First-principles data

Calculations on a (1 0 0) slab of B2CLuNi2 in I4/mmm, No. 139 (6.9-Å-thick slab) with PBEsol yield a computed band gap of 0.00 eV. Experiment gives bulk B2CLuNi2 (I4/mmm) a band gap of 0 eV (a metal, no gap).
With PBEsol, we obtain for a (0 1 0) slab of In2STe2 in Cm, No. 8 (8.5-Å-thick slab) a computed band gap of 1.28 eV.
Calculations on a (0 1 0) slab of AlAs5GaIn3 in Cm, No. 8 (4.2-Å-thick slab) with PBE0@PBE yield a computed band gap of 2.89 eV.
With HSE06, we obtain for a (0 0 1) slab of monoclinic Ag2Te (15.2-Å-thick slab) a computed band gap of 0.33 eV. As measured, bulk Ag2Te (P21/c) has a band gap of 0.02 eV.
With HSE03, we obtain for LiS2Sb in C2/c, No. 15 a computed band gap of 0.00 eV.
With PBE, we obtain for a (1 1 0) slab of Se4SnTi in Imma, No. 74 (5.2-Å-thick slab) a computed band gap of 0.42 eV.
Calculations on a 2D sheet of β-GaSe in P63/mmc, No. 194 (2-layer) with HSE06+D3(BJ) yield a computed band gap of 2.37 eV. Experimentally, GaSe (P63/mmc) has a band gap of 2.3 eV (film, 3 layers, 77 K, scanning tunnelling spectroscopy).
With rev-vdW-DF2, we obtain for α-SnSe in Pnma a computed band gap of 0.53 eV. When it is measured, the band gap is 0.88 eV (polycrystal, 95% dense, UV-Vis-NIR reflectance).
Calculations on Bi2GeSe4 in R3m, No. 160 with r2SCAN+rVV10 yield a computed band gap of 0.34 eV.
Calculations on BaSrF2Cl2 in Imma with PBE+D4 yield a computed band gap of 5.68 eV.
Calculations on a (11-20) slab of AsGa2P in R3m, No. 160 (9.7-Å-thick slab) with HSE06+D3(BJ)-ATM yield a computed band gap of 1.41 eV. In the lab, bulk GaP0.5As0.5 (alloy, F-43m) shows a band gap of 2.05 eV.
With PBEsol, we obtain for the (10-10) surface of α-Ta2C in P-3m1 (10.8 Å film) a computed band gap of 0.00 eV. In experiments on bulk Ta2C (P-3m1), the band gap is 0 eV (a metal, no gap).
Calculations on HgK4P2 in R-3m, No. 166 with PBE0@PBE yield a computed band gap of 2.32 eV.
Calculations on AlO4Ta in C2/m, No. 12 with LDA yield a computed band gap of 3.93 eV.
With HSEsol, we obtain for a 2D sheet of O4PbSn3 in Amm2, No. 38 (2-layer) a computed band gap of 1.65 eV.
Calculations on PbSb2O6-type O6Sb2Sr in P-31m, No. 162 with HSE06 yield a computed band gap of 4.35 eV. In the lab, O6Sb2Sr (P-31m) shows a band gap of 5.0 eV (powder, optical).
Calculations on InGa2N3 in Cmc21 with HSE06@PBE yield a computed band gap of 1.93 eV.
With LDA, we obtain for theta-Al2O3 a computed band gap of 4.75 eV. In the lab, it shows a band gap of 7.4 eV (θ).
Calculations on Ag2O8ReTc in I-4, No. 82 with PBE yield a computed band gap of 2.08 eV.
With HSE06@PBE, we obtain for a (1 1 0) slab of cubic F6K2Si in Fm-3m, No. 225 (11.7-Å-thick slab) a computed band gap of 8.85 eV. When bulk F6K2Si (Fm-3m) is measured, the optical gap is 9.6 eV (powder, 7.3 K, exciton peak in synchrotron VUV luminescence excitation spectrum).
With PBE, we obtain for AlInO4Zn in Cm, No. 8 a computed band gap of 1.74 eV.
Calculations on MoTe8W2Zr in Pm, No. 6 with PBEsol yield a computed band gap of 0.00 eV.
With PBE0@PBE, we obtain for a (1 1 0) slab of chalcopyrite AgGaS2 (6.0-Å-thick slab) a computed band gap of 3.76 eV. In experiments on bulk AgGaS2 (I-42d), the band gap is 2.7 eV (77 K, photoluminescence excitation).
Calculations on the (100) surface of K5Cl3Br2 in C2/m (19.9 Å film) with r2SCAN yield a computed band gap of 4.42 eV.
Calculations on AlIn2GaO6 in R3 with HSE06@PBE yield a computed band gap of 3.70 eV.
With PBE+D3(BJ), we obtain for PtSSe in P-3m1, No. 164 a computed band gap of 0.00 eV.
With PBEsol, we obtain for Nb2O5 in P2/m, No. 10 a computed band gap of 1.52 eV. As measured, it has a band gap of 3.1 eV (monoclinic, powder, diffuse reflectance spectroscopy).
With PBE, we obtain for a (0 1 0) slab of MnNiP in Pnma, No. 62 (5.2-Å-thick slab) a computed band gap of 0.00 eV.
With PBE+D3(BJ)+SOC, we obtain for Cs2Se4Te in C2/m, No. 12 a computed band gap of 0.87 eV.
With r2SCAN, we obtain for the (110) surface of SrCu2N2 in P2/m (5.0 Å film) a computed band gap of 0.00 eV.
Calculations on the (11-20) surface of InVC2 in R3m (8.5 Å film) with revPBE yield a computed band gap of 0.18 eV.
Calculations on CCaFKO3 in P-6m2, No. 187 with PBE+D3 yield a computed band gap of 4.49 eV.